[revPBE] cubic mercury chromium selenide (HgCr2Se4) (Fd-3m, cubic): formation energy = -0.4 eV/atom
[vdW-DF2] chrysoberyl (beryllium aluminum oxide): formation energy = -3.3 eV/atom [measured: formation enthalpy = -2299 kJ/mol (orthorhombic)]
[RPBE] orthorhombic manganese niobate (MnNb2O6) (Pbcn, orthorhombic): formation energy = -2.3 eV/atom
[LAK] calcium ferrite-type strontium indate: formation energy = -2.3 eV/atom
[SCAN] tetragonal ruthenium(IV) oxide (RuO2) (P4_2/mnm, tetragonal): formation energy = -1.2 eV/atom [measured: formation enthalpy = -1.054 eV/atom (298 K, Kubaschewski thermochemical tables)]
[r2SCAN+D4] alpha-vanadium(V) oxide (Pmmn, orthorhombic): formation energy = -2.5 eV/atom [measured: formation enthalpy = -1600 kJ/mol, or -2.37 eV/atom (298 K)]
[r2SCANh] hexagonal palladium silicide: formation energy = -0.8 eV/atom [measured: formation enthalpy = -240.2 kJ/mol]
[PBEsol] defect chalcopyrite HgIn2Te4: formation energy = -0.3 eV/atom
[PBE+D3] A15 Nb3Pb: formation energy = 0.1 eV/atom [measured: formation enthalpy = -0.1078 eV/atom (high-temperature direct synthesis calorimetry)]
[BLYP] NiNb2O6 (Pbcn): formation energy = -2.4 eV/atom
[r2SCAN0] columbite-type magnesium niobate: formation energy = -3.0 eV/atom [measured: formation enthalpy = -2576 kJ/mol, or -2.966 eV/atom (powder, DSC heat of reaction of MgO with Nb2O5)]
[r2SCAN] scheelite-type strontium tungstate: formation energy = -2.9 eV/atom [measured: formation enthalpy = -1639.7 kJ/mol (tetragonal, 298 K)]